DFT results

When PbSnSSe (Pm) is calculated with rev-vdW-DF2, the shortest distance from Pb to its first shell of neighbours is 2.807 Å and the longest distance from Pb to its first shell of neighbours is 3.660 Å.
As measured, unstrained PtFe (L1_0, P4/mmm) has a saturation moment per atom of 1.7 μB (approximate value, magnetometry). When PtFe (No. 166) (sheared by +4.5% between the [0001] and [1-100] axes) is calculated with DFT-PBEsol, the net moment is 1.58 μB per atom.
We ran DFT-PBE on SiPb (I-4m2) and found that its volume is 25.2 Å³ per atom.
When Hf4ZrN5 (No. 166) ((010)-plane biaxial strain: +3%, cell clamped out of plane) is calculated with AM05, the density of states within about 0.2 eV of the Fermi level is 0.318 states/eV per atom, the energy relative to the unstrained cell is 40.44 meV/atom and the mean in-plane stress, positive in tension is 17.34 GPa.
When Sr2ZrTiO6 (No. 99) is calculated with DFT-PBEsol, the energy of formation is -3.27 eV per atom.
We ran DFT-PBE on Si2CN4 (Aea2) (+1% biaxial strain in the (001) plane) and found that its mean electron mass is 1.08 electron masses.
We ran DFT-r2SCAN on MnFeNi2 (No. 119) ((001)-plane biaxial strain: +3.6%, cell clamped out of plane) (remark: not the ground state) and found that its net moment is 1.98 μB per atom.
When Zr6CN3 (No. 146) (+2.25% strain applied along the [0001] axis) is calculated with DFT-PBE, the mean transverse strain is -0.539 %.
When Ge3Cl8 (No. 14) (-1.6% strain applied along the [010] axis) is calculated with rev-vdW-DF2, the hole mass (harmonic mean over directions) is 1.352 m_e, the energy relative to the unstrained cell is 0.791 meV/atom and the uniaxial stress, positive in tension is -0.647 GPa.
We ran DFT-r2SCAN on LiCaGa (P-6m2) (-2.4% biaxial strain in the (0001) plane) and found that its volume is 22.6 Å³ per atom.
When LiBiCl6 (No. 148) is calculated with PET-OMat-S (machine-learned potential), the volume is 27.0 Å³ per atom.
We ran DFT-PBEsol on GeSn2SiO8 (Cmm2) (on the lattice of HfSn2SiO8) and found that its mean distance to the nearest neighbour is 1.914 Å and its mean distance from the Ge site to its 6 nearest neighbours is 1.965 Å.
Measurements on SrRuO3 (Pnma) find a volume of 12.08 Å³/atom (diffraction). When SrRuO3 (I4/mcm) is calculated with DFT-r2SCAN, the volume is 12.2 Å³ per atom.
When Sr2PbRuO6 (No. 87) is calculated with DFT-PBE, the density of states within about 0.2 eV of the Fermi level is 0.183 states/eV per atom, the spin polarisation near the Fermi level is -10.74 % and the largest spin moment on one atom is 1.738 μB.
We ran HSE06@PBE on MgCd2Te3 (P3m1) (-1.2% uniaxial strain along [11-20]) and found that its calculated band gap is 1.77 eV.
When W2TiRuO8 (P2/m) (+3% biaxial strain in the (001) plane, other dimensions held) is calculated with DFT-PBEsol, the density of states within about 0.4 eV of the Fermi level is 0.473 states/eV per atom, the energy relative to the unstrained cell is 30.66 meV/atom and the mean in-plane stress, positive in tension is 13.88 GPa.